First-principles data

At the DFT-PBEsol level, hexagonal Pd<sub>2</sub>Ge (P6<sub>3</sub>/mmc) (pressure: 2.5 GPa) shows an a-axis length of 4.255 Å, a unit cell dimension c of 5.523 Å, a crystallographic density D<sub>x</sub> of 10.95 g cm⁻³, a mean nearest-neighbor separation of 2.558 Å, a distance from germanium to the closest atom in its first coordination shell of 2.457 Å and a maximum distance from Ge to its first-shell neighbors of 2.818 Å. Measurements on Pd2Ge (Fe2P type, P-62m) at ambient pressure find a density of 10.69 g/cm³ (X-ray density).

At the PBE+U level, monoclinic Rb<sub>5</sub>KCo<sub>2</sub>O<sub>5</sub> (Cm) shows an a-axis length of 7.232 Å, a lattice constant b of 11.91 Å, a unit cell dimension c of 6.998 Å and a β (conventional cell) of 96.10 °.

According to DFT (LDA), hexagonal In<sub>2</sub>GaAlO<sub>6</sub> (P-6m2) (-1.5% uniaxial deformation along [11-20]) has an a-axis length of 3.262 Å, a unit cell dimension c of 11.91 Å, a crystallographic density D<sub>x</sub> of 6.460 g cm⁻³, a mean nearest-neighbor separation of 1.941 Å, a distance from oxygen to the closest atom in its first coordination shell of 1.860 Å and a maximum distance from O to its first-shell neighbors of 2.166 Å.

According to DFT-PBE, orthorhombic TiMoSi<sub>2</sub> (Pmc2<sub>1</sub>) ((100) plane strained biaxially by +1.5%) has an a-axis length of 3.831 Å, a lattice constant b of 4.952 Å, a unit cell dimension c of 6.197 Å, a crystallographic density D<sub>x</sub> of 5.650 g cm⁻³, a mean nearest-neighbor separation of 2.504 Å and a distance from titanium to the closest atom in its first coordination shell of 2.560 Å.

At the PBE+D3(BJ) level, monoclinic NbWMo<sub>2</sub>S<sub>8</sub> (Cm) (+1.2% uniaxial deformation along [010]) shows an a-axis length of 11.85 Å, a lattice constant b of 3.237 Å, a unit cell dimension c of 11.06 Å, a crystallographic density D<sub>x</sub> of 5.744 g cm⁻³, a mean nearest-neighbor separation of 2.405 Å and a distance from tungsten to the closest atom in its first coordination shell of 2.390 Å.

According to PBE+U, orthorhombic GdPtTl (Pnma) has an a-axis length of 7.234 Å, a lattice constant b of 4.491 Å and a unit cell dimension c of 8.667 Å.

At the DFT-PBEsol level, tetragonal LiBGeO<sub>4</sub> (I-4) ((001) plane strained biaxially by -2.4%) shows an a-axis length of 4.402 Å, a unit cell dimension c of 7.072 Å, a crystallographic density D<sub>x</sub> of 3.742 g cm⁻³, a mean nearest-neighbor separation of 1.582 Å, a distance from oxygen to the closest atom in its first coordination shell of 1.473 Å and a maximum distance from O to its first-shell neighbors of 1.473 Å. In the lab, unstrained LiBGeO4 (I-4) shows a = 4.501, c = 6.898 Å.

At the DFT-PBEsol level, Fe4PtNi3 (C2/m) (+2% biaxial strain in the (001) plane) shows an a-axis length of 8.993 Å, a lattice constant b of 5.154 Å, a unit cell dimension c of 4.357 Å, a crystallographic density D<sub>x</sub> of 10.45 g cm⁻³, a mean nearest-neighbor separation of 2.499 Å and a distance from platinum to the closest atom in its first coordination shell of 2.556 Å.

At the DFT-r2SCAN level, InGaAsSb (Pmm2) (-0.75% biaxial strain in the (010) plane) shows an a-axis length of 4.268 Å, a lattice constant b of 4.359 Å, a unit cell dimension c of 6.107 Å, a crystallographic density D<sub>x</sub> of 5.572 g cm⁻³, a mean nearest-neighbor separation of 2.581 Å and a distance from indium to the closest atom in its first coordination shell of 2.650 Å.

According to DFT-PBE, quartz (SiO<sub>2</sub>) (P3<sub>1</sub>21) ((11-20) plane strained biaxially by +3%) has an a-axis length of 5.131 Å, a unit cell dimension c of 5.672 Å, a crystallographic density D<sub>x</sub> of 2.350 g cm⁻³, a mean nearest-neighbor separation of 1.627 Å, a distance from oxygen to the closest atom in its first coordination shell of 1.624 Å and a maximum distance from O to its first-shell neighbors of 1.630 Å. Experimentally, unstrained SiO2 (quartz, P3121) has a = 4.913, c = 5.405 Å (298 K). Experimentally, unstrained SiO2 (α-quartz (low quartz), P3121) has a density of 2.65 g/cm³.

According to DFT-r2SCAN, tetragonal CaPd<sub>2</sub>As<sub>2</sub> (I4/mmm) ((001) plane strained biaxially by -1.5%) has an a-axis length of 4.240 Å, a unit cell dimension c of 10.39 Å, a crystallographic density D<sub>x</sub> of 7.156 g cm⁻³, a mean nearest-neighbor separation of 2.639 Å, a distance from calcium to the closest atom in its first coordination shell of 3.240 Å and a maximum distance from Ca to its first-shell neighbors of 3.354 Å. Measurements on unstrained CaPd2As2 (ThCr2Si2-type, collapsed tetragonal, I4/mmm) find a = 4.282, c = 10.088 Å (powder XRD).

According to rev-vdW-DF2, monoclinic AgP<sub>2</sub>VSe<sub>6</sub> (C2) has an a-axis length of 6.354 Å, a lattice constant b of 11.06 Å, a unit cell dimension c of 6.917 Å, a crystallographic density D<sub>x</sub> of 4.965 g cm⁻³, a mean nearest-neighbor separation of 2.327 Å and a β (conventional cell) of 107.1 °. In experiments on it, a = 6.34, b = 11.02, c = 6.982 Å (on the paper's own axes).

At the DFT-PBEsol level, Zn3Pt3Si2 (Pmmm) (at 8 GPa) shows an a-axis length of 3.865 Å, a lattice constant b of 3.936 Å, a unit cell dimension c of 7.046 Å, a crystallographic density D<sub>x</sub> of 12.97 g cm⁻³ and a mean nearest-neighbor separation of 2.601 Å.

According to DFT-PBEsol, Ni3Fe (R-3m) has an a-axis length of 2.458 Å, a unit cell dimension c of 24.19 Å, a crystallographic density D<sub>x</sub> of 9.131 g cm⁻³, a mean nearest-neighbor separation of 2.458 Å, a distance from iron to the closest atom in its first coordination shell of 2.458 Å and a maximum distance from Fe to its first-shell neighbors of 2.463 Å.

According to DFT-PBE, Pb2Cd2SSe3 (Pm) has an a-axis length of 7.239 Å, a lattice constant b of 4.185 Å, a unit cell dimension c of 7.239 Å, a crystallographic density D<sub>x</sub> of 7.288 g cm⁻³, a mean nearest-neighbor separation of 2.875 Å and a β (conventional cell) of 109.4 °.

According to DFT-PBE, a sheet of SnSeS has an a-axis length of 6.552 Å, a lattice constant b of 11.35 Å, a mean nearest-neighbor separation of 2.642 Å and a thickness d from the bottommost to the topmost atom of 3.239 Å.